Computed values

With r²SCAN, we obtain for chromium nitride (I4/mmm) (-1% uniaxial strain along [100]) a calculated bandgap of 0.0 eV.

With HSE06, we obtain for Ca4Bi2O (I4/mmm) (+1.5% uniaxial strain along [100], other dimensions held) a mean nearest-neighbour distance of 2.723 Å, a minimum distance from Ca to its nearest neighbors of 2.372 Å and a distance from Ca to its farthest first-shell neighbor of 2.697 Å.

With optPBE-vdW, we obtain for the Ru-Ni-Al compound Ru2NiAl3 (P4/mmm) a formation enthalpy of -0.7 eV per atom.

With r²SCAN, we obtain for N1 P1 W3 (I4/mcm) a volumetric mass density of 15.05 g/cm³, a mean nearest-neighbour distance of 2.154 Å, a unit-cell parameter a of 5.666 Å, a c lattice constant of 8.201 Å and a mean distance between the tungsten site and the 2 closest atoms of 2.091 Å.

With r²SCAN, we obtain for Sc2 Si1 Te5 Y3 (C2/m) (+1.6% biaxial strain in the (010) plane, other dimensions held) a mean nearest-neighbour distance of 2.923 Å, a minimum distance from Si to its nearest neighbors of 2.775 Å and a distance from Si to its farthest first-shell neighbor of 2.999 Å.

With GGA-PBEsol, we obtain for the Pu-Co compound Pu2Co (P-62m) (+2.4% biaxial strain in the (0001) plane) a unit-cell parameter a of 7.098 Å, a c lattice constant of 3.990 Å, a volumetric mass density of 15.66 g/cm³, a mean nearest-neighbour distance of 2.737 Å, a minimum distance from Pu to its nearest neighbors of 2.640 Å and a distance from Pu to its farthest first-shell neighbor of 3.725 Å. In the lab, unstrained Pu2Co (Fe2P type, P-62m) shows a density of 14 g/cm³ (X-ray). In the lab, unstrained Pu2Co (P-62m) shows a = 7.902, c = 3.549 Å (X-ray diffraction).

Calculations on YTa7O19 (P-6c2) (+1% biaxial strain in the (0001) plane) with HSE06 yield a calculated bandgap of 4.8 eV.

With GGA-PBEsol, we obtain for Pb4 S1 Se3 (R-3m) a V/N of 28 Å^3/atom.

Calculations on Cl2 Hg1 Pb2 Se2 (C2/m) (on the lattice of Pb2HgS2Cl2) with HSE06 yield a calculated bandgap of 2.6 eV.

With PBEsol+DMFT, we obtain for ferrous pyrophosphate (C2/m) (-0.5% uniaxial strain along [010]) a largest long-lived d-shell local moment in the paramagnetic state of 3.875 μB and a maximum equal-time d-shell moment of 3.892 μB.

With PET-OMAD-S (machine-learned potential), we obtain for TlCuSe (thallium copper selenide) (P63/mmc) a V/N of 23 Å^3/atom.

Calculations on PbSi8C (R3m) with HSE06 yield a calculated bandgap of 0.0 eV.